- Co2NiSi6 [I4/mmm], (100) surface, 7.6 Å film: LDA vacuum work function 5.17 eV
- TiRu [Pm-3m], (110) face, 6.4 Å film: LDA vacuum work function 4.89 eV
- CuMg [P4mm], (110) face, 6.6 Å film: PBEsol vacuum work function 3.95 eV
- Ga, slab cut parallel to the (0001) plane, about 12 Å thick, with Al for the outermost Ga: PBEsol vacuum work function 4.39 eV
- MoGeO4 [Cmmm], (010) face, 10.1 Å film: AM05 (remark: not the ground state; doubtful) vacuum work function 5.04 eV
- ZrP2 [Pnma], (010) face, 5.2 Å film: PBEsol vacuum work function 4.20 eV
- bcc K, (111) face, 16.6 Å film: RPBE vacuum work function 2.08 eV [expt.: K (Im-3m): work function = 2.3 eV]
- CuAl [Pmmn], (001) face, 10.3 Å film: PBE+D4 vacuum work function 4.27 eV
- TiNbO4 [Cmmm], (010) surface, 10.1 Å film: PBE+U vacuum work function 3.87 eV
- Al2TaSc [Pmn21], (100) face, 5.7 Å film: BLYP vacuum work function 3.15 eV
- TiHf2N3 [C2/m], (100) face, 13.2 Å film: r2SCAN vacuum work function 2.33 eV
- PdCo3 [Imm2], (100) face, 6.4 Å film: PBEsol vacuum work function 4.58 eV
- SnCdLi [P63/mmc], (11-20) face, 9.6 Å film: PBEsol vacuum work function 4.11 eV
- ThSb2 [P4/nmm], (100) face, 4.4 Å film: r2SCAN vacuum work function 5.10 eV
- Al3Ag2 [C2/m], (001) face, 10.0 Å film: PBE vacuum work function 4.15 eV
- GaCo, slab cut parallel to the (110) plane, about 12 Å thick, with Al for the outermost Ga: r2SCAN vacuum work function 4.92 eV
- TiPBr, neutral Br vacancy in a sheet, 36-atom cell: r2SCAN (remark: doubtful) vacuum work function 4.28 eV
- VScB2 [P21/m], (010) face, 7.6 Å film: PBE vacuum work function 3.59 eV
- RuIrGeSi [P4mm], (110) surface, 8.2 Å film: r2SCAN vacuum work function 4.96 eV
- Pd2SnGe [Pmn21], (100) surface, 3.6 Å film: PBEsol vacuum work function 4.42 eV
- Ag2Cu2Al [I4mm], (110) surface, 4.2 Å film: PBEsol vacuum work function 4.61 eV
- ScGe2SbSe5 [P3m1], ultrathin sheet, 2 layers: LDA (remark: doubtful) vacuum work function 4.32 eV
- Cu2Ru4Ta3Ti3 [P-3m1], (10-10) face, 7.6 Å film: r2SCAN vacuum work function 3.96 eV
- Al2NiCo [P21], (001) face, 9.1 Å film: r2SCAN vacuum work function 4.46 eV